Computed values

[PBEsol] LaZn₃Al (No. 107): elastic stiffness coefficient c33 = 112.1 GPa, elastic stiffness coefficient c44 = 51.14 GPa, Drude plasma energy ħω_p averaged over directions = 5.144 eV, in-plane Drude plasma frequency = 5.040 eV, ħω_p,c = 5.346 eV, ρ × λ (directional average) = 13.14 10⁻¹⁶ Ω m²
[r2SCAN] CaAu2AgZn2 (P-3m1): lattice parameter a = 4.464 Å, length of lattice vector c = 6.650 Å, D_calc = 9.732 g/cm^3, average distance from each atom to its closest neighbor = 2.731 Å, d_min(Ag–first shell) = 2.866 Å, maximum distance from Ag to its first-shell neighbors = 3.325 Å
[vdW-DF2] AlB2-type CrB₂: N(E) within ~0.2 eV of E_F = 0.658 states/eV per atom, average Fermi velocity = 2.995 10⁵ m/s, spin polarization near E_F = 51.52 %, maximum site-projected spin moment = 1.667 μB [experiment: ordered moment 0.5 μB (hexagonal C32 (AlB2-type), single crystal, for Cr, neutron scattering)]
[HSE06] CsIrS₂ (No. 160): lattice parameter a = 3.734 Å, length of lattice vector c = 22.16 Å, D_calc = 7.248 g/cm^3, average distance from each atom to its closest neighbor = 2.643 Å, average bond length from Cs to its 16 closest atoms = 3.693 Å
[HSE06] Mg₂Y₃Sn (No. 164) (remark: without LO-TO splitting): highest-frequency Γ mode without LO–TO splitting = 246 cm^-1
[MACE-MPA-0+D3(BJ) (machine-learned potential)] Ga₄AlP₃As₂ (No. 160), ε_biax = -1.5% in the (101̄0) plane: average volume per atom = 20.8 Å^3/atom
[PBEsol] TlZnRhI₆ (No. 149): min. optical phonon freq. at Γ (imag. as negative) = 20.98 cm^-1
[PBEsol] Mn₂OSe (No. 122) (remark: not the ground state): net magnetization = 2.42 μB per atom